SnC₇ (P-43m, no. 215) by DFT-LDA (remark: doubtful: it includes the strain energy of another functional's geometry) -> alloy formation energy referenced to the Fd-3m phases of tin and carbon 1296 meV per atom
CeGaO₃ (Pnma, no. 62) by DFT (PBEsol) -> atomic volume 11.6 Å^3/atom
Ag2AuVS4 (I-42m) by DFT (r2SCAN) -> formation enthalpy -0.42 eV/atom
MoPt₂ (Cmcm, no. 63), neutral molybdenum vacancy (VMo), Pt-rich case, periodic cell with 36 atoms by DFT (PBEsol) -> formation energy 1.99 eV
WPt₄Cu₃(100) surface (I4/mmm, no. 139), 9.7 Å slab by DFT-LDA (remark: doubtful: it includes the strain energy of another functional's geometry) -> γ_surf 2.83 J/m²
BNbO₄ (F-43m, no. 216) by DFT (PBEsol) -> bulk modulus B 133 GPa
BaNiGe, (001) surface slab, roughly 8 angstroms thick, using the ordered phase's crystallographic axes by HISS -> DOS near E_F (about ±0.2 eV) 0.440 states/eV per atom
LiNbTe₂ (P6₃/mmc, no. 194), neutral tellurium on the lithium site (TeLi), 32-site supercell by hybrid DFT (HSE06) -> computed gap between the highest occupied and lowest unoccupied levels 0.000 eV
Y6PtZn5 (Cmmm) by HSE12s -> computed bandgap 0.00 eV
Ba3SbO6 (R-3), neutral O vacancy, 30-atom cell, from the pure elements by DFT (r2SCAN) -> formation energy -0.97 eV
Y₃Rh₂AgIn₃ (P-62m, no. 189), substitutional lead impurity at the indium site (PbIn), 11.1% Pb doping by DFT (r2SCAN) -> DOS near E_F (about ±0.4 eV) 0.570 states/eV per atom
Ti2NbC (C2/m), (100) surface, 9.9 Å film by HISS (remark: doubtful: it includes the strain energy of another functional's geometry) -> γ_surf 2.46 J/m²
CuTiGe(010) surface (Pnma, no. 62), 5.7 Å slab by DFT-LDA -> DOS near E_F (about ±0.2 eV) 0.806 states/eV per atom
CdIn₂O₄ (I4₁/amd, no. 141), substitutional chromium impurity at the indium site (CrIn), 1-in-8 replacement by DFT (PBEsol) (remark: doubtful: the moment doesn't fit the electron count, so bands are partly filled on this k-mesh) -> total magnetic moment per cell 2.889 μB, maximum spin magnetic moment on a single atom 2.456 μB
Co₂PtNiCu₄(11-20) surface (P3m1, no. 156), 3.8 Å slab by HISS -> total magnetic moment per atom 0.68 μB per atom
Rb₂WClBr₅ (I4mm, no. 107), neutral tungsten vacancy (VW), 36-site supercell by DFT (PBEsol) (remark: doubtful: a missing or small moment may come from starting with too little spin, or none) -> DOS near E_F (about ±0.4 eV) 0.595 states/eV per atom
Ti2Cl3I3 (P-62m), Te substituting for I, 1 in 9 by r2SCAN+D3(BJ) -> cell length a 6.953 Å, unit-cell parameter c 5.963 Å, average bond length at the dopant site (2 nearest neighbors) 2.634 Å, ΔV_atom/V_atom -1.448 %
ScPt₂Sn (P6₃/mmc, no. 194) by DFT (r2SCAN) -> DOS near E_F (about ±0.4 eV) 0.393 states/eV per atom
Ba₂Au₆AgZn (C2/m, no. 12) by DFT-LDA -> formation enthalpy -0.34 eV/atom
CdPo (F-43m, no. 216), neutral cadmium on the polonium site (CdPo), 32-site supercell by SCAN0 -> maximum spin magnetic moment on a single atom 0.000 μB
BaHgSnS₄ (Ama2, no. 40), neutral tin on the mercury site (SnHg), 28-site supercell by hybrid DFT (HSE06) -> computed widest DOS gap near the Fermi level E_F 1.939 eV, computed gap between the highest occupied and lowest unoccupied levels 1.939 eV [measured: undoped BaHgSnS4 (Ama2): band gap = 2.77 eV (powder)]
ordered PtS₀.₇₅Se₁.₂₅, nanosheet by hybrid DFT (HSE06) (remark: doubtful) -> conduction band minimum below the vacuum level 4.14 eV
Rb₂NaIrCl₆ (P-3m1, no. 164) by DFT (r2SCAN) -> formation enthalpy -1.65 eV/atom
Ag4HgGe2S7 (Cc), Au substituting for Ag (site 2 of 4), 1 in 8 by DFT (r2SCAN) -> substitution energy E_sub 0.35 eV
Mg4Rh8Al3Si (Pm-3m) by MS-B86bl (remark: doubtful: it includes the strain energy of another functional's geometry) -> mixing energy relative to MgRh₂Si and MgRh₂Al in the Fm-3m structure -27.34 meV per atom
Pt₅PdCo₂Ni₄ (Imm2, no. 44) by DFT (r2SCAN) -> total magnetic moment per atom 0.85 μB per atom
Al₂S₂Te (I4₁md, no. 109) by PET-OMAD-S+D3(BJ) (machine-learned potential) -> formation enthalpy -0.88 eV/atom
CaAuZn₂(001) surface (Cmcm, no. 63), 10.2 Å slab by DFT (PBEsol) -> γ_surf 1.02 J/m²
BaCaCdSb₂ (Cmc2₁, no. 36) by DFT (PBEsol) -> Debye temperature (elastic) 215.9 K
LuNi, (010) surface slab, ~8 Å thick by DFT (PBEsol) -> computed bandgap 0.00 eV
beta-BaV₂P₄O₁₄, substitutional chlorine impurity at the oxygen site (Cl_O) (site 5 of 7), 1-in-28 replacement by DFT (PBEsol) -> substitution energy E_sub 3.52 eV
Pt₃PdSe₈ (R-3m, no. 166) by r2SCAN+D3(BJ) -> formation enthalpy -0.39 eV/atom